Simulation summary

When GeGa2Te4 (R-3m) is calculated with rev-vdW-DF2, the volume per atom is 27.1 Å³/atom. We ran PBE+D4 on ordered In₀.₅Ga₀.₅As (R3̄m) and found that its volume per atom is 20.9 Å³/atom. When Cd2HgZnS4 (P3m1) is calculated with Stillinger-Weber (force field), the volume per atom is 23.5 Å³/atom. We ran DFT (PBE) on BaCaFe2O6 (P4/mmm) and found that its volume per atom is 11.7 Å³/atom. We ran DFT (PBEsol) on SnCuAg₂ (P3m1) (at 2.5 GPa) and found that its volume per atom is 17.1 Å³/atom. Measurements on unstrained Co2MoB4 (Immm) find a volume of 8.34 Å³/atom (diffraction). We ran DFT (PBE) on Co₂MoB₄ (Immm) (-2% uniaxial strain along [001]) and found that its volume per atom is 8.2 Å³/atom. As measured, unstrained ZnGeAs2 (I-42d) has a volume of 22.40 Å³/atom (diffraction). We ran DFT (PBE) on chalcopyrite zinc germanium arsenide (I4̄2d) (+1% uniaxial strain along [001]) and found that its volume per atom is 23.6 Å³/atom. We ran DFT-LDA on LuYO₃ (R3̄c) and found that its volume per atom is 13.1 Å³/atom. We ran PET-OMat-S (machine-learned potential) on Ga₇P₃Sb₄ (R3m) (+1% uniaxial strain along [0001]) and found that its volume per atom is 26.1 Å³/atom. When RuSnAs₂ (R3m) (at 1 GPa) is calculated with DFT (PBEsol), the volume per atom is 23.3 Å³/atom. We ran PET-MAD-S 1.6 (machine-learned potential) on Cu₂PF (P4̄m2) and found that its volume per atom is 13.9 Å³/atom. When InTe (Fm-3m) is measured, the volume is 29.22 Å³/atom (diffraction). When indium monotelluride (Immm) is calculated with DFT (PBE), the volume per atom is 30.5 Å³/atom. We ran DFT-LDA on PbTa₃S₆ (P6₃/mcm) and found that its volume per atom is 20.6 Å³/atom. We ran DFT (PBEsol) on In6AlBN8 (P-42m) and found that its volume per atom is 13.2 Å³/atom. We ran r2SCAN meta-GGA on ZrSi₄GeN₈ (I4̄) (+1.6% biaxial strain in the (001) plane) and found that its volume per atom is 10.8 Å³/atom. Experimentally, EuMg2Bi2 (P-3m1) has a volume of 30.90 Å³/atom (173 K, diffraction). We ran PET-OMat-S (machine-learned potential) on EuMg2Bi2 (P-3m1) and found that its volume per atom is 31.9 Å³/atom. We ran DFT (PBEsol) on Cd₂BeSe₂Te (P3m1) and found that its volume per atom is 26.0 Å³/atom. When FeCo₃ (Pm3̄m) is calculated with optB88-vdW, the volume per atom is 11.0 Å³/atom. Experimentally, Sn3PO4F3 (R3) has a volume of 17.34 Å³/atom (diffraction). We ran DFT (PBE) on Sn₃PO₄F₃ (R3) and found that its volume per atom is 18.9 Å³/atom. When W3Mo2 (C2/m) (-1.6% biaxial strain in the (001) plane) is calculated with DFT (PBEsol), the volume per atom is 15.2 Å³/atom. We ran DFT (PBEsol) on Al₂GaIn₃Sb₆ (Cm) (+0.8% biaxial strain in the (100) plane) and found that its volume per atom is 32.1 Å³/atom. Experiment gives CuS (P63/mmc) a volume of 16.82 Å³/atom (55 K, diffraction). When CuS (P63mc) is calculated with r2SCAN meta-GGA, the volume per atom is 17.2 Å³/atom. We ran MACE-MPA-0 (machine-learned potential) on tetragonal Ni₂BaAs₂ (I4/mmm) (-2.4% uniaxial strain along [110]) and found that its volume per atom is 20.1 Å³/atom. When Fe₂BaPAs (I4mm) (+2.4% uniaxial strain along [110]) is calculated with r2SCAN meta-GGA, the volume per atom is 18.8 Å³/atom. We ran PET-MAD-S 1.6 (machine-learned potential) on In2Ga3AlSb6 (P3m1) and found that its volume per atom is 31.0 Å³/atom. When Lu6ZnInC2 (P4/mmm) is calculated with PET-OMat-S (machine-learned potential), the volume per atom is 21.6 Å³/atom. We ran PET-OMAD-S (machine-learned potential) on Nb₃SnPb₂O₉ (P3̄m1) (+1.6% biaxial strain in the (0001) plane) and found that its volume per atom is 13.3 Å³/atom. We ran PET-OMat-S (machine-learned potential) on Ni₂Pt₃MnCr₂ (Cmmm) (remark: not the ground state) and found that its volume per atom is 13.5 Å³/atom. When TiZrBa₂O₆ (P4/mmm) (-0.8% biaxial strain in the (110) plane) is calculated with rigid-ion Morse (force field), the volume per atom is 13.6 Å³/atom. We ran DFT (PBEsol) on CuGdLaO₄ (Cmmm) and found that its volume per atom is 13.2 Å³/atom. We ran PET-OMat-S (machine-learned potential) on In4Te2SeS (Cm) (-2.25% biaxial strain in the (100) plane) and found that its volume per atom is 30.4 Å³/atom. We ran LAK on V₂Ni (Fm3̄m) and found that its volume per atom is 14.8 Å³/atom.